First-principles data

[HSE06] Ge2SnTiO6 (P4/mmm): calculated smallest direct gap = 3.131 eV
[LDA] GaSbTe3 (R3m) (remark: without LO-TO splitting): top optical phonon = 173 cm⁻¹
[PW91] GaAlAs2 (Cm), +1.6% uniaxial strain along [100]: hole mass (harmonic mean over directions) = 0.153 m_e
[LDA] MgSn2O3, freestanding sheet, +2% uniaxial strain along the shortest lattice vector: mean electron mass = 0.86 electron masses
[PBE] InGa3O6 (Cm), +4.5% biaxial strain parallel to (010), zero out-of-plane strain: mean electron mass = 0.17 electron masses
[PBE] Na2Te (P63/mmc), at 0.5 GPa: elastic constant C33 = 28.04 GPa, elastic constant C44 = 11.30 GPa, Poisson's ratio (Hill average) = 0.354, longitudinal speed of sound in a polycrystal = 3.094 km/s, transverse speed of sound in a polycrystal = 1.471 km/s, elastic Debye temperature = 162.8 K
[r2SCAN] Ni4As3Bi (Pmm2), -1.5% uniaxial strain along [100], other dimensions held: density of states within about 0.2 eV of the Fermi level = 0.547 states/eV per atom
[PBEsol] tetragonal scheelite BiVO4 (I4_1/a), ε_[110] = -1.5%, uniaxial: energy relative to the unstrained cell = 1.470 meV/atom, uniaxial stress, positive in tension = -2.404 GPa
[PBE] Sc2InGaO6 (R3): lattice constant a = 5.330 Å, lattice constant c = 14.38 Å, density = 5.216 g/cm³, mean distance to the nearest neighbour = 2.038 Å
[r2SCAN] MgZnO2 (P3m1), biaxially strained by -3% in the (10-10) plane (remark: without LO-TO splitting): top optical phonon = 699 cm⁻¹
[MS2] Ba2OFCl (Cmme) (remark: doubtful: it includes the strain energy of another functional's geometry): energy of formation = -2.99 eV per atom
[SevenNet-0 (machine-learned potential)] CuZn2CdO4 (Pm) (remark: without LO-TO splitting): top optical phonon = 499 cm⁻¹
[LDA] MgCd2ZnTe4 (Cm), +3% shear strain between [100] and [010]: mean electron mass = 0.09 electron masses
[r2SCAN] TaTiN2 (Imm2): density = 10.39 g/cm³, mean distance to the nearest neighbour = 2.161 Å, lattice constant a = 2.915 Å, lattice constant b = 11.14 Å, lattice constant c = 5.053 Å, mean distance from the Ti site to its 6 nearest neighbours = 2.187 Å
[PET-OMat-S (machine-learned potential)] FeCo3Ni2 (P3m1): volume = 10.9 Å³ per atom
[PBEsol] SnGeP2 (I-42d): volume = 21.5 Å³ per atom
[RPBE] Na6PBi (P-6m2): volume = 29.0 Å³ per atom
[optB88-vdW] HfPtS4 (P2/m), biaxially strained by +1.5% in the (100) plane: lowest optical phonon at the zone centre (negative if imaginary) = -65.41 cm⁻¹
[r2SCAN] Hf5Ge3 (P6_3/mcm), biaxially strained by -1.5% in the (10-10) plane: lattice constant c = 5.439 Å, density = 12.47 g/cm³, mean distance to the nearest neighbour = 2.704 Å, shortest distance from Hf to its first shell of neighbours = 2.688 Å, longest distance from Hf to its first shell of neighbours = 3.525 Å, strain normal to the (10-10) plane = 0.970 % [experimental value: unstrained Hf5Ge3 (P63/mcm): a = 7.938, c = 5.549 Å]
[PBEsol] BaSrZn2O2S2 (Amm2), biaxially strained by -1.5% in the (001) plane: calculated smallest direct gap = 2.389 eV
[PBEsol] NbMo3N4 (P-6m2): lowest optical phonon at the zone centre (negative if imaginary) = 132.4 cm⁻¹
[PBE] YFe2 (P6_3/mmc), NSP calculation: volume = 15.2 Å³ per atom
[AM05] GaScAl2O6 (R3), biaxially strained by -2.25% in the (0001) plane: mean electron mass = 0.48 electron masses
[GW (G0W0@PBE)] HfZrO4 (P-4m2), at 16 GPa: calculated smallest direct gap = 6.019 eV